Crystal  Symmetry  Case  Method  Remark  Result  measured
MoPd  Pm-3m  -  OFR2  -  average DOS within approximately ±0.2 eV of the Fermi level 1.684 states/eV per atom; average electron speed at the Fermi level 3.435 10⁵ m/s; energy relative to the Pmma phase 512.2 meV/atom  -
Ga4AlAs3Sb2  Imm2  -  MS-PBEl  -  calculated band gap 0.38 eV  -
Fe₅Co₂Pt  R3m, No. 160  in the unit cell of Fe₅Co₂Ni  PBEsol  -  net magnetic moment μ 2.06 μB per atom  -
ordered Sr₀.₅Ca₀.₅MgCu₂  P4/mmm, No. 123  +2% [100] uniaxial strain  r2SCAN  -  unit-cell parameter c 26.52 Å; ρ_calc 4.505 g/cm^3; mean nearest-neighbor separation 2.733 Å; d_min(Cu–first shell) 2.469 Å; longest Cu–neighbour distance in the first coordination sphere 2.762 Å; average transverse strain -0.729 %  -
C₄H₁₆Cl₄FeN₂  P2₁/c, No. 14  2 GPa  HISS  -  largest atomic spin magnetic moment 3.583 Bohr magnetons  -
TaPd₆Zn  P4/mmm, No. 123  9 GPa  r2SCAN  -  relative volume variation -4.103 %  -
Mn₂Ga₃  P4/m, No. 83  ferromagnetic order  r2SCAN  -  net magnetic moment μ 1.25 μB per atom  -
Pd₇Al  I4/mmm, No. 139  -  SevenNet-l3i5 (machine-learned potential)  without LO-TO splitting  ω_max(Γ) 219 cm-1  -
PtF₄  I4₁md, No. 109  +1.5% [110] uniaxial strain  PET-OMAD-S (machine-learned potential)  -  energy relative to the unstrained structure -0.299 meV/atom; uniaxial stress (tension positive) 0.368 GPa  -
C20H18  C2  at 1.5 GPa  rVV10  without LO-TO splitting  ω_max(Γ) 3120 cm-1  -
VPb₂  P6₂22, No. 180  -  HSE12  not the ground state  calculated band gap 0.00 eV  -
MnFeF₆  R3̄, No. 148  in the unit cell of MnNiF₆  PBEsol  -  average DOS within approximately ±0.2 eV of the Fermi level 0.697 states/eV per atom; spin polarisation of the electronic states near the Fermi level -94.87 %; VRH shear modulus G 38.02 GPa; E_VRH 84.16 GPa; C11 75.95 GPa; C12 -16.04 GPa  -
C₁₂H₁₄Cl₄N₄O₂Pt  P1̄, No. 2  4.5 GPa  r²SCAN+D3(BJ)  -  me* 2.49 m0  -
AuBi₃O₆  P2/m, No. 10  -  PBEsol  -  E_form -1.05 eV per atom  -
Hf3VFe4  P4/mmm  -  r2SCAN  doubtful  average DOS within approximately ±0.2 eV of the Fermi level 0.595 states/eV per atom; spin polarisation of the electronic states near the Fermi level 12.76 %; largest atomic spin magnetic moment 2.404 Bohr magnetons; orbital magnetic moment of the most magnetic element 0.028 Bohr magnetons  -
AgCu2Ga5  Cm  -  PET-OMat-S (machine-learned potential)  -  VRH shear modulus G 10.23 GPa; E_VRH 29.18 GPa; isotropic Poisson ratio (VRH) 0.426; longitudinal wave velocity of the polycrystalline aggregate 3.282 km s⁻¹; S-wave velocity of the polycrystalline material 1.177 km s⁻¹; Debye temperature from elastic wave velocities 156.7 K  -
HfPtO₄  Cmmm, No. 65  -  HSE06  -  calculated min. direct gap 2.224 eV  -
cubic double perovskite Sr₂AlNbO₆  -  +1.2% [111] uniaxial strain  PBEsol  -  energy relative to the unstrained structure 1.516 meV/atom; uniaxial stress (tension positive) 3.445 GPa  -
ordered Cd₀.₅Zn₀.₅S₀.₅Se₀.₅  P6₃mc, No. 186  under biaxial strain of +2% in the (101̄0) plane, other dimensions fixed  HSE06  -  calculated min. direct gap 2.037 eV; energy relative to the unstrained structure 7.048 meV/atom; average in-plane stress (tensile positive) 2.505 GPa  Cd0.5Zn0.5S0.5Se0.5 (wurtzite, P63mc): band gap 2.45 eV (film, 300 K, optical transmission)
PbTe  P6₃mc, No. 186  -  GFN1-xTB (tight binding)  doubtful: it relaxed to a cell whose proportions differ from the given one's by over 8%  V/N 32.5 Å³/atom  PbTe (Fm-3m): volume 33.73 Å³/atom (diffraction)
CrVO4-type InVO₄  -  (001)-plane biaxial strain: +2%  HSE06+BSE  -  Eb (lowest direct exciton) 1.192 eV; EX (lowest bright state) 3.863 eV; BSE refractive index at 589 nm 2.072  -
C₄H₉PO₄S  Pc, No. 7  +1% [001] uniaxial strain  r²SCAN+rVV10  -  direction-averaged hole mass mh (harmonic mean) 1.774 m0  -
Al₂Ga₃N₃As₂  C2, No. 5  (001)-plane biaxial strain: +1.5%  HSE06  -  me* 0.15 m0  -
GaBN₂  P4̄m2, No. 115  -1% [110] uniaxial strain  LDA  doubtful: the result may have an error that comes from the set-up or the analysis  me* 0.46 m0  -
FeCoPd  Pnma  -  PBEsol  -  net magnetic moment μ 1.58 μB per atom  -
ordered SnS₀.₆Se₀.₂Te₀.₂  R3m, No. 160  -  HSE06  -  calculated min. direct gap 0.354 eV  -
V₄MnRu  P4/mmm, No. 123  -  MACE-MPA-0 (machine-learned potential)  -  E_form -0.29 eV per atom  -
InAl3P3Sb  Pmm2  -  r2SCAN  -  V/N 23.8 Å³/atom  -
Mn2Zr2CGe2  I4/mmm  -  LDA  -  net magnetic moment μ 0.25 μB per atom  -
Cu₂ZnGeS₄  Ama2, No. 40  -  PBEsol  -  E_form -0.48 eV per atom  -
In3AlN3As  Pm  -  LDA  -  E_form -0.36 eV per atom  -
ordered CdSiSb₁.₅P₀.₅  C2, No. 5  -  PET-MAD-S 1.6 (machine-learned potential)  -  E_form -0.04 eV per atom  -